Simulation summary

DFT (PBEsol) run on Cd2HgZnS4 [P3m1], P3m1 order with 40% unlike pairs finished: calculated band gap = 0.52 eV
GLLB-SC run on monoclinic Mg3Zn3Al4N8 [C2, #5], +3% strain along [010], no Poisson relaxation finished: calculated band gap = 3.08 eV
DFT (PBE) run on CsSnClI2 [Pmmm] finished: calculated band gap = 1.59 eV
HSEsol run on tetragonal Pb3Sn2ZnTe6 [P4mm, #99] (remark: doubtful: so small a gap may close between the k-points) finished: calculated band gap = 0.02 eV
DFT (PBEsol) run on rhombohedral Cu4SnP10 [R3m, #160] (remark: doubtful: the gap is so narrow that the bands may be crossed or inverted) finished: calculated band gap = 0.11 eV
DFT (r2SCAN) run on α-calcium fluoride, -3% biaxial strain parallel to (001) finished: calculated band gap = 8.13 eV; vs lab value: unstrained CaF2 (Fm-3m): band gap = 12.5 eV
PBEsol+D3(BJ) run on tetragonal indium arsenide [P4/mmm, #123], at the lattice parameters of InSb finished: calculated band gap = 0.00 eV; vs lab value: unstrained InAs (zincblende, F-43m): band gap = 0.35 eV (298 K, direct)
DFT (r2SCAN) run on orthorhombic rhodium germanide, +2.4% strain along [100], no Poisson relaxation finished: calculated band gap = 0.00 eV; vs lab value: unstrained RhGe (B31 (MnP type), Pnma): band gap = 0 eV (a metal, no gap)
HSE06@PBE run on double perovskite strontium magnesium molybdate [I4/m, #87] finished: calculated band gap = 3.98 eV; vs lab value: band gap = 2.7 eV (powder, diffuse reflectance)
DFT (PBE) run on Ga3AlO6 [Cm], +4.5% shear strain between [100] and [010] finished: calculated band gap = 2.39 eV; vs lab value: Al0.5Ga1.5O3 (alloy, monoclinic beta, C2/m): band gap = 5.15 eV (film, XPS energy loss onset)
HSE06@PBE run on TaNbO5 [I4mm] finished: calculated band gap = 3.15 eV
hybrid DFT (HSE06) run on molybdenum trioxide, isolated sheet, under an in-plane biaxial strain of -0.75% finished: calculated band gap = 2.74 eV
PBE0@PBE run on orthorhombic ZrSi2O6 [C222, #21], at the lattice parameters of GeSi2O6 finished: calculated band gap = 7.01 eV
DFT (LDA) run on hexagonal Cu3Sn [P63/mmc, #194], -3% biaxial (0001) strain at constant perpendicular cell length finished: calculated band gap = 0.00 eV; vs lab value: unstrained Cu3Sn (Cmcm): band gap = 0 eV (metallic, no gap)
LAK run on tetragonal B3Al2Sb5 [I-4m2, #119], +1% biaxial (001) strain at constant perpendicular cell length finished: calculated band gap = 0.43 eV
DFT (LDA) run on Ti2SiGe [Pmmm], +2.4% biaxial strain in the (100) plane, other dimensions held finished: calculated band gap = 0.00 eV
WC run on trigonal TaWCrN3 [P3m1, #156] finished: calculated band gap = 0.00 eV
GFN1-xTB (tight binding) run on titanium dioxide(B), at 2 gigapascals finished: calculated band gap = 2.09 eV; vs lab value: TiO2 (TiO2 (B), C2/m): band gap = 3.0 eV (n-type)
RPBE+D3 run on tetragonal GaBP2 [P-4m2, #115], at the lattice parameters of AlBP2 finished: calculated band gap = 0.36 eV
GW (G₀W₀@PBE) run on rock-salt lead telluride [Fm-3m, #225] finished: calculated band gap = 0.96 eV; vs lab value: band gap = 0.31 eV (rock salt, 300 K)
DFT (r2SCAN) run on tetragonal Ta2Co [I4/mcm, #140] finished: calculated band gap = 0.00 eV; vs lab value: band gap = 0 eV (C16, a metal, no gap)
DFT (PBE) run on orthorhombic Ta2NbVSi4 [Pmmm, #47] finished: calculated band gap = 0.00 eV
MS2 run on rhombohedral strontium nitride bromide [R-3m, #166] finished: calculated band gap = 2.15 eV
PBE0@PBE run on HfZrS4, isolated sheet, under an in-plane biaxial strain of +6% finished: calculated band gap = 3.50 eV